Simulation summary

Calculations on a two-dimensional (2D) nanosheet of CdI2-type tin diselenide (4-layer-thick film) with HSE06@PBE yield a calculated smallest direct gap of 1.462 eV. When bulk SnSe2 (P-3m1) is measured, the smallest direct gap is 1.62 eV (optical measurement). With DFT (LDA), we obtain for the (001) surface of ZrTiO4 [C2/m] (14.4 Å film) a calculated smallest direct gap of 2.739 eV. Measurements on bulk ZrTiO4 (alloy, Pbcn) find a band gap of 3.65 eV (diffuse reflectance at room temperature). Calculations on the (0001) face of phenacite-type germanium nitride (film 7.8 angstroms in thickness) with PBE+D3(BJ) yield a calculated smallest direct gap of 0.716 eV. Calculations on wurtzite magnesium oxide [#186] with DFT-HSE06 yield a calculated smallest direct gap of 5.094 eV. Experimentally, MgO (Fm-3m) has a band gap of 7.8 eV (direct). With DFT-HSE06, we obtain for a sheet of SnSb2Se2Te2 [R3m] (1 layer) a calculated smallest direct gap of 0.586 eV. Calculations on a two-dimensional (2D) nanosheet of SnPtS4 [#10] (1-layer) with DFT-HSE06 yield a calculated smallest direct gap of 2.656 eV. Calculations on the (111) face of potassium sulfide [#225] (film 12.7 angstroms in thickness) with HSE06@PBE yield a calculated smallest direct gap of 3.057 eV. With DFT-PBE, we obtain for the (11-20) face of Pb2SSe [#166] (film 8.5 angstroms in thickness) a calculated smallest direct gap of 1.252 eV. As measured, bulk PbS0.5Se0.5 (alloy, Fm-3m) has a band gap of 0.33 eV (300 K). Calculations on the (110) face of 3C-silicon carbide (slab thickness 9.2 Å, H-passivated) with HSE06@PBE yield a calculated smallest direct gap of 2.989 eV. Experiment gives bulk SiC (cubic, F-43m) a smallest direct gap of 6.0 eV (300 K). With DFT-PBE, we obtain for the (100) face of CsNa2BO3 [#59] (film 5.9 angstroms in thickness) a calculated smallest direct gap of 1.778 eV. With HSE06@PBE, we obtain for a two-dimensional (2D) nanosheet of Ga2SeS [#156] (2-layer-thick film) a calculated smallest direct gap of 2.655 eV. With PBE+D3(BJ), we obtain for Ga2AlAsSb2 [#44] (remark: doubtful: the gap is so narrow that the bands may be crossed or inverted) a calculated smallest direct gap of 0.055 eV.